DFT results

DFT-PBEsol predicts that F₅GaPb (C2/c, No. 15) has a V/N of 16.0 Å³/atom.

DFT-PBEsol gives Al₆AsN₃P₂ (Pmm2, No. 25) (P = 16 GPa) a V/N of 11.3 Å³/atom.

DFT-r2SCAN predicts that BaCdNaSb (P4̄3m, No. 215) has a V/N of 33.4 Å³/atom.

DFT-PBEsol predicts that TiPt2Al5 (I4/mmm) (+2.4% uniaxial strain along [100]) has a V/N of 15.2 Å³/atom.

DFT-r2SCAN gives Ag₂BaSe₂SiTe₂ (Fmm2, No. 42) a V/N of 29.3 Å³/atom.

DFT-PBEsol predicts that C₂CoGd (Cc, No. 9) has a V/N of 11.9 Å³/atom.

Experiment gives AlN (P63mc) at ambient pressure a volume of 10.43 Å³/atom (diffraction). MEAM (force field) gives zincblende aluminum nitride (P = 9 GPa) a V/N of 10.0 Å³/atom.

DFT-PBEsol predicts that AlCo₁₂GaTa₂ (I4/mmm, No. 139) has a V/N of 11.3 Å³/atom.

DFT-HSE06 gives CrO₂Sr (P4/mmm, No. 123) a V/N of 13.7 Å³/atom.

DFT-PBEsol gives AuCuPd₂Sn₄ (P312, No. 149) a V/N of 20.0 Å³/atom.

PET-MAD-S 1.6 (machine-learned potential) predicts that Li₂PbF₆ (lithium hexafluoroplumbate) (P321, No. 150) has a V/N of 11.9 Å³/atom.

DFT (LDA) predicts that CdMgSTe (R3m, No. 160) has a V/N of 27.8 Å³/atom.